Computed values

- Pd10Au2In3Bi [Pmmm, #47]: DFT-PBEsol volume 16.2 Å³/atom
- C2H12Ga2N2 [P21/c, #14], at 0.5 GPa: r2SCAN+D4 volume 9.0 Å³/atom
- Ti3NbMn4 [C2/m, #12]: DFT-r2SCAN volume 13.3 Å³/atom
- WAu [Pm-3m, #221]: EAM (force field) volume 17.0 Å³/atom
- InAlTe2 [Cm], +3% uniaxial strain along [100]: DFT-HSE06 volume 32.9 Å³/atom
- CoRh3As4S4 [R3, #146]: PET-OMat-S (machine-learned potential) volume 16.0 Å³/atom
- Sc4TeS2 [Cmcm, #63], +1% biaxial strain in the (010) plane: DFT-PBEsol volume 19.9 Å³/atom
- C12H6Se6 [C2/c, #15], at 6 GPa: HSE06+D3(BJ) (remark: doubtful: the cell isn't fully relaxed) volume 11.6 Å³/atom [lab value: C12H6Se6 (C2/c) at ambient pressure: volume = 16.01 Å³/atom (295 K, diffraction)]
- HfPt2S2Se4 [P3m1, #156], at 1 GPa: HSE06+D3 volume 21.0 Å³/atom
- SrAsH [R3m, #160], +0.75% biaxial strain in the (0001) plane: PET-OMat-S+D3(BJ) (machine-learned potential) volume 21.7 Å³/atom
- MgCu2F12 [P-4m2, #115], at 2 GPa: PBEsol+D3(BJ) volume 11.9 Å³/atom
- ScCoBC [Pmc21, #26]: DFT-PBEsol volume 10.7 Å³/atom